First-principles data

rhombohedral aluminium chloride (R-3), at 1.5 GPa by HSE06+D3 -> a 5.872 angstrom, length of lattice vector c 17.12 angstrom, density ρ 2.598 g/cc, mean NN distance 2.306 angstrom, shortest Cl nearest-neighbour distance 2.306 angstrom, maximum first-shell bond length around chlorine 2.307 angstrom; vs experimental value: AlCl3 (D015, C2/m) at ambient pressure: density 2.44 g/cm³
GeSb2Se2Te2 (R-3m), +1% biaxial strain in the (10-10) plane by r2SCAN -> a 4.140 angstrom, length of lattice vector c 38.79 angstrom, density ρ 6.254 g/cc, mean NN distance 2.903 angstrom, shortest Se nearest-neighbour distance 2.811 angstrom, maximum first-shell bond length around selenium 3.155 angstrom
tetragonal ScSr<sub>2</sub>O<sub>3</sub>Cl (P4/nmm), +3% uniaxial strain along [110] by r2SCAN -> a 4.133 angstrom, length of lattice vector c 13.99 angstrom, density ρ 4.223 g/cc, mean NN distance 2.289 angstrom, shortest Cl nearest-neighbour distance 2.944 angstrom, maximum first-shell bond length around chlorine 3.639 angstrom; vs experimental value: unstrained ScSr2O3Cl (P4/nmm): a = 4.081, c = 14.111 Å (single crystal, X-ray diffraction)
cubic platinum palladium silver antimonide (PtPdAgSb) (F-43m) by r2SCAN -> a 6.510 angstrom, density ρ 12.79 g/cc, mean NN distance 2.819 angstrom